DFT results

Within PBEsol, the (110) orthorhombic ordered W0.5Mo0.5Si2 surface (No. 67) (d_slab = 7.8 Å) is found to have a work function φ of 4.88 eV. C_N (site 3 of 3) in trigonal Al5GaN6 (No. 157) (16.7% C doping) was studied in PBEsol, where its net magnetic moment of the simulation cell (spin only) equals 1 Bohr magnetons and its maximum local spin moment equals 0.279 Bohr magnetons. Within PBEsol, C_N (site 2 of 3) in orthorhombic ordered Sc0.75In0.25N (No. 69) (1 of 16 replaced) (remark: doubtful) is found to have a net magnetic moment of the simulation cell (spin only) of 0.185 Bohr magnetons and a maximum local spin moment of 0.070 Bohr magnetons. orthorhombic Ag12Sn3Sb (No. 25) was studied in PBEsol, where its density of states within about 0.4 eV of the Fermi energy equals 0.261 states/eV per atom. Within PBEsol, hexagonal hafnium mononitride (No. 194) is found to have a volume of 11.3 A^3/atom. In experiments on HfN (Fm-3m), the volume is 11.53 Å³/atom (diffraction). Within PBE, the (110) fcc copper surface (d_slab = 6.3 Å) is found to have a surface energy of 1.91 J m⁻². Experimentally, Cu (Fm-3m) has a mean surface energy of 1.7 J/m² (solid-vapor). trigonal elemental selenium (No. 152) was studied in PBE+D3(BJ), where its lattice parameter a equals 4.048 Å and its unit-cell parameter c equals 5.130 Å. Measurements on it find a = 4.366, c = 4.954 Å (hexagonal A8). the (001) tetragonal tungsten digermanide surface (No. 139) (d_slab = 12.3 Å) was studied in PBE (remark: doubtful: it includes the strain energy of another functional's geometry), where its surface energy equals 1.43 J m⁻².